Simulation summary

When Nb8Mn5Fe3 (space group Pm-3m) is calculated with r²SCAN, the calculated band gap is 0.00 eV.

We ran PBEsol on Mn2PtNi9 (space group P-3m1) and found that its calculated band gap is 0.00 eV.

When Ni2SiGe (space group P21) is calculated with HSE06, the calculated band gap is 0.00 eV.

We ran HISS on the (100) surface of Co2Pt3Ni4 (space group C2/m) (10.4 Å film) and found that its calculated band gap is 0.00 eV.

As measured, bulk Ta2O5 (phase not stated) has a band gap of 3.85 eV (crystalline). We ran PBEsol on the (001) surface of B-Ta2O5 (space group C2/c) (13.4 Å film) and found that its calculated band gap is 2.69 eV.

We ran HSE12 on the (010) surface of Y2PdGe (space group Amm2) (11.6 Å film) and found that its calculated band gap is 0.00 eV.

When a slab cut parallel to the (10-10) plane of YbZnPb (about 8 Å thick, with Hg for the outermost Zn) is calculated with HSE06, the calculated band gap is 0.00 eV.

We ran WC on Bi2TaNbO8 (space group P2) and found that its calculated band gap is 2.39 eV.

When bulk SrP2 (P21/c) is measured, the band gap is 1.3 eV (UV-vis spectroscopy). We ran PBEsol on the (001) surface of SrP2 (space group P21/c) (11.9 Å film) (remark: doubtful: the cells may differ in a second way, such as a distortion that only some of them made, so their differences needn't come from the stated change) and found that its calculated band gap is 0.00 eV.

When ScAgF4 (space group P21/c) is calculated with MS-PBEl, the calculated band gap is 2.54 eV.

We ran HSE06 on Hf2Zr3Al (space group Amm2) and found that its calculated band gap is 0.00 eV.

We ran r²SCAN on a (11-20) slab of CdAlSbSe (space group R3m) (15.2 Å film) and found that its calculated band gap is 1.39 eV.

We ran HISS on a (110) slab of CoPtCu2 (space group P4mm) (3.8 Å film) and found that its calculated band gap is 0.00 eV.

When the (11-20) surface of InZnVF6 (space group P312) (8.0 Å film) is calculated with HSE06, the calculated band gap is 3.29 eV.

When Cu2Zn3HgB2Se8 (space group C2) is calculated with M05, the calculated band gap is 2.73 eV.

When Mg3Cd2HgTe6 (space group Cm) is calculated with GW (G0W0@HSE06), the calculated band gap is 2.18 eV.

We ran r²SCAN on a (010) slab of FeRhS4 (space group P21/c) (11.0 Å film) and found that its calculated band gap is 0.00 eV.

We ran PBEsol on YLuF6 (space group Fm-3m) and found that its calculated band gap is 6.42 eV.

When a (001) slab of WSi (space group P4/nmm) (11.2 Å film) is calculated with mBEEF, the calculated band gap is 0.00 eV.

When the (100) surface of LaZn2GaAl (space group Imm2) (10.5 Å film) is calculated with PBEsol, the calculated band gap is 0.00 eV.

We ran HSE06 on a (101) slab of CaNiAgGe (space group P4/nmm) (11.0 Å film) and found that its calculated band gap is 0.00 eV.

When Mn2Hg5 (space group P4/mbm) is calculated with HSE06, the calculated band gap is 0.00 eV.

We ran PBEsol on the (101) surface of Ca4PdAg (space group P4/mcc) (9.5 Å film) and found that its calculated band gap is 0.00 eV.

When ZrPtNi4 (space group F-43m) is calculated with LDA, the calculated band gap is 0.00 eV.